| Compound | Space group | Case | Method | Volume [Å³ per atom] | experiment |
|---|---|---|---|---|---|
| BaSrInGaAl2 | Imm2 | - | PET-OMat-S (machine-learned potential) | 29 | - |
| purple plague (AuAl2) | - | - | r²SCAN | 18 | volume 18.00 Å³/atom (diffraction) |
| HfZrPt2Ga4 | Amm2 | at 4 GPa | PBEsol | 16 | - |
| Sn3Pt3La2Ba | No. 155 | - | PET-MAD-S 1.6 (machine-learned potential) | 27 | - |